Computed values

In3Nb13 (Fm-3), spin-orbit: if heavy; phonons alone in r2SCAN, at 300 K; phonon-limited resistivity at 300 K 142.23 μΩ cm; mean free path of electrons at 300 K in r2SCAN, with any correction for spin-orbit coupling 1.2 nm
Fe4Ni (R-3m); phonons alone in PBEsol, with the spins held in order, at 300 K; phonon-limited resistivity at 300 K 7.43 μΩ cm; phonon-limited mean free path of electrons at 300 K 30.4 nm
Ti2VC3 (P-3m1), spin-orbit: if heavy; phonons alone in r2SCAN, at 300 K; phonon-limited resistivity at 300 K 32.46 μΩ cm; mean free path of electrons at 300 K 4.4 nm
Ti3Os2Zn (P-3m1), spin-orbit: if heavy; the Boltzmann equation for a metal (on r2SCAN's electron-phonon coupling, with PBEsol's spin-orbit correction); phonon-limited resistivity at 300 K 44.76 μΩ cm; phonon-limited resistivity at 300 K along the best direction in r2SCAN, with any correction for spin-orbit coupling 42.76 μΩ cm; ratio of the highest to the lowest resistivity by direction in r2SCAN, with any correction for spin-orbit coupling 1.15; mean free path of electrons at 300 K in r2SCAN, with any correction for spin-orbit coupling 8.4 nm; Drude lifetime of the electrons at 300 K in r2SCAN, with any correction for spin-orbit coupling 21.6 fs; resistivity at 300 K of a square wire 8 nm wide in r2SCAN, with any correction for spin-orbit coupling 81.3 μΩ cm
C4Ta3Zr (R-3m), spin-orbit: if heavy; the Boltzmann equation for a metal (on r2SCAN's electron-phonon coupling, with PBEsol's spin-orbit correction); phonon-limited resistivity at 300 K 26.36 μΩ cm; phonon-limited resistivity at 300 K along the best direction in r2SCAN, with any correction for spin-orbit coupling 25.72 μΩ cm; ratio of the highest to the lowest resistivity by direction in r2SCAN, with any correction for spin-orbit coupling 1.04; mean free path of electrons at 300 K in r2SCAN, with any correction for spin-orbit coupling 4.1 nm; Drude lifetime of the electrons at 300 K in r2SCAN, with any correction for spin-orbit coupling 4.8 fs; resistivity at 300 K of a square wire 8 nm wide in r2SCAN, with any correction for spin-orbit coupling 40.4 μΩ cm
CdIn5Tm2 (P4/mmm), spin-orbit: if heavy; phonons alone in r2SCAN, at 300 K; phonon-limited resistivity at 300 K 13.02 μΩ cm; mean free path of electrons at 300 K in r2SCAN, with any correction for spin-orbit coupling 12.1 nm
As4Ni4Sr3 (C2/m), spin-orbit: if heavy; phonons alone in r2SCAN, at 300 K; phonon-limited resistivity at 300 K 79.14 μΩ cm; mean free path of electrons at 300 K in r2SCAN, with any correction for spin-orbit coupling 2.9 nm
Ti4ON (Fdd2), spin-orbit: if heavy; phonons alone in r2SCAN, at 300 K; phonon-limited resistivity at 300 K 45.79 μΩ cm; mean free path of electrons at 300 K in r2SCAN, with any correction for spin-orbit coupling 4.0 nm
Fe10ScSi2 (C2/m); phonons alone in PBEsol, with the spins held in order, at 300 K; phonon-limited resistivity at 300 K 87.20 μΩ cm; phonon-limited mean free path of electrons at 300 K 2.7 nm
B2 CoFe (Pm-3m); phonons alone in PBEsol, with the spins held in order, at 300 K; phonon-limited resistivity at 300 K 2.44 μΩ cm; phonon-limited mean free path of electrons at 300 K 59.9 nm [experiment: CoFe (phase not stated): resistivity 7 μΩ cm (298 K)]
ScZrN2 (R-3m), spin-orbit: if heavy; phonons alone in r2SCAN, at 300 K; phonon-limited resistivity at 300 K 13.47 μΩ cm; mean free path of electrons at 300 K in r2SCAN, with any correction for spin-orbit coupling 8.0 nm
Co6Fe5Si (Immm); phonons alone in PBEsol, with the spins held in order, at 300 K; phonon-limited resistivity at 300 K 5.56 μΩ cm; phonon-limited mean free path of electrons at 300 K 28.2 nm
MnNi2 (Immm); phonons alone in PBEsol, with the spins held in order, at 300 K; phonon-limited resistivity at 300 K 18.52 μΩ cm; phonon-limited mean free path of electrons at 300 K 7.7 nm
Ba2Ge3Pt (P6/mmm), spin-orbit: if heavy; the Boltzmann equation for a metal (on r2SCAN's electron-phonon coupling, with PBEsol's spin-orbit correction); phonon-limited resistivity at 300 K 92.07 μΩ cm; phonon-limited resistivity at 300 K along the best direction in r2SCAN, with any correction for spin-orbit coupling 74.38 μΩ cm; ratio of the highest to the lowest resistivity by direction in r2SCAN, with any correction for spin-orbit coupling 2.36; mean free path of electrons at 300 K in r2SCAN, with any correction for spin-orbit coupling 4.5 nm; Drude lifetime of the electrons at 300 K in r2SCAN, with any correction for spin-orbit coupling 10.2 fs; resistivity at 300 K of a square wire 8 nm wide in r2SCAN, with any correction for spin-orbit coupling 101.0 μΩ cm
N5Sc4Ti (C2/m), spin-orbit: if heavy; phonons alone in r2SCAN, at 300 K; phonon-limited resistivity at 300 K 18.54 μΩ cm; mean free path of electrons at 300 K in r2SCAN, with any correction for spin-orbit coupling 12.6 nm
GaMn3Pt12 (Im-3m); phonons alone in PBEsol, with the spins held in order, at 300 K; phonon-limited resistivity at 300 K 12.42 μΩ cm; phonon-limited mean free path of electrons at 300 K 8.8 nm
Mo (Im-3m), spin-orbit: if heavy; phonons alone in r2SCAN, at 300 K; phonon-limited resistivity at 300 K 5.47 μΩ cm; mean free path of electrons at 300 K 13.1 nm [experiment: resistivity 5 μΩ cm (bcc, 298 K)]
Mg2OsY3 (P4/mmm), spin-orbit: if heavy; the Boltzmann equation for a metal (on r2SCAN's electron-phonon coupling, with PBEsol's spin-orbit correction); phonon-limited resistivity at 300 K 30.28 μΩ cm; phonon-limited resistivity at 300 K along the best direction in r2SCAN, with any correction for spin-orbit coupling 27.96 μΩ cm; ratio of the highest to the lowest resistivity by direction in r2SCAN, with any correction for spin-orbit coupling 1.30; mean free path of electrons at 300 K in r2SCAN, with any correction for spin-orbit coupling 9.1 nm; Drude lifetime of the electrons at 300 K in r2SCAN, with any correction for spin-orbit coupling 17.4 fs; resistivity at 300 K of a square wire 8 nm wide in r2SCAN, with any correction for spin-orbit coupling 44.9 μΩ cm
Al4Co5Mn (R-3m); phonons alone in PBEsol, with the spins held in order, at 300 K; phonon-limited resistivity at 300 K 47.36 μΩ cm; phonon-limited mean free path of electrons at 300 K 6.6 nm
Ti3GaO (Cmcm), spin-orbit: if heavy; phonons alone in r2SCAN, at 300 K; phonon-limited resistivity at 300 K 54.62 μΩ cm; mean free path of electrons at 300 K in r2SCAN, with any correction for spin-orbit coupling 2.8 nm [experiment: resistivity 160 μΩ cm (along c, 300 K)]
Co5GaMn6 (Cmmm); phonons alone in PBEsol, with the spins held in order, at 300 K; phonon-limited resistivity at 300 K 26.38 μΩ cm
Al2BaZn3 (P6/mmm), spin-orbit: if heavy; phonons alone in r2SCAN, at 300 K; phonon-limited resistivity at 300 K 22.10 μΩ cm; mean free path of electrons at 300 K in r2SCAN, with any correction for spin-orbit coupling 9.1 nm